DFT results

PtAg₃Cu₄ in Pmm2 (+1.5% biaxial strain parallel to (010)) was studied in r2SCAN, where its volume equals 14.3 Å³ per atom.
Within MS-B86bl, TiIrGa in P6₃/mmc is found to have a volume of 14.7 Å³ per atom.
Within RPA@r2SCAN, NiAlAsSe in R3m (remark: doubtful: it includes the strain energy of another functional's geometry) is found to have a formation energy of -0.34 eV per atom.
Within sX-LDA, Rb2ZnSnTe4 in I-42m (-1% uniaxial strain along [001]) is found to have a mean electron effective mass of 0.35 electron masses.
TaRe₃S₅Te₃ in P3m1 was studied in LDA, where its density of states within about 0.4 eV of the Fermi level equals 0.705 states/eV per atom.
Mo₃Al₄ in I4/mmm was studied in r2SCAN, where its density of states within about 0.2 eV of the Fermi level equals 0.636 states/eV per atom.
BeCaO₂ in I4̄2d (+1.5% biaxial strain parallel to (001)) was studied in r2SCAN, where its volume equals 10.3 Å³ per atom.
Within MACE-MPA-0 (machine-learned potential), Ti₃TaSe₈ in P3̄m1 (remark: doubtful: it includes the strain energy of another functional's geometry) is found to have a formation energy of -1.03 eV per atom.
Within SCAN, Ag4Cd2SnGeS8 in Pm (at 3 GPa) is found to have a hole mass (harmonic mean over directions) of 0.444 m_e.
Au2AsPO8 in P-4 was studied in PBEsol, where its lattice constant a equals 5.981 Å, its lattice constant c equals 4.407 Å, its density equals 6.614 g/cm³ and its mean distance to the nearest neighbour equals 1.699 Å.
Li₄Si₂S₅O in Cm was studied in r2SCAN, where its hole mass (harmonic mean over directions) equals 0.844 m_e.
Within HSE06, PtRe₂Se₂Te₄ in P6̄m2 is found to have a theoretical band gap of 0.00 eV.
SiGe5N8 in Pm (+5.4% shear strain between [001] and [010]) was studied in LDA, where its mean electron effective mass equals 0.31 electron masses.
C₁₈H₁₄O₂S₂ in P1̄ was studied in HSE06+D3, where its volume equals 10.6 Å³ per atom. In experiments on C18H14O2S2 (P-1), the volume is 10.94 Å³/atom (293 K, diffraction).
Cs₂PdCdBr₆ in I4/mmm was studied in r2SCAN, where its onset of strong absorption (10 per μm) equals 1.178 eV, its refractive index at 589 nm equals 2.490, its extinction coefficient at 589 nm equals 0.284, its refractive index at 193 nm equals 2.123 and its extinction coefficient at 193 nm equals 0.518.
Within r2SCAN, HfCr₄Zn₃ in P4/mmm (remark: not the ground state) is found to have a formation energy of 0.17 eV per atom.
Within HSE06, NaCdF3 in Pm-3m is found to have a density of 3.771 g/cm³, a mean distance to the nearest neighbour of 2.378 Å, a lattice constant a of 4.392 Å and a mean distance from the Na site to its 12 nearest neighbours of 3.106 Å.
Within r2SCAN+D3(BJ), CTe₂ in Pbcn (pressurized to 2 GPa) is found to have a theoretical band gap of 0.24 eV.
Within WC, MgZn₂O₃ in P3̄m1 (-0.8% biaxial strain parallel to (0001)) is found to have a theoretical band gap of 1.81 eV. In experiments on MgZn2O3 (alloy, P63mc), the band gap is 3.99 eV (film, optical transmission).
Cs₄IrS₄ in C2/m (+1.5% uniaxial strain parallel to [100]) was studied in r2SCAN+D3(BJ) (remark: not the ground state), where its net magnetic moment equals 0.33 μB per atom.
Cs₂CdAsH in P2₁/m was studied in LDA, where its mean electron effective mass equals 0.34 electron masses.
Within LAK, Ni3AgSn2Sb in Cm is found to have a density of states within about 0.2 eV of the Fermi level of 0.402 states/eV per atom.
Within optB88-vdW, Ba2ZnS3 in Pnma is found to have a hole mass (harmonic mean over directions) of 0.684 m_e.
Sc2Hf5ZrN8 in I4/mmm (at 4 GPa) was studied in r2SCAN, where its volume equals 11.3 Å³ per atom.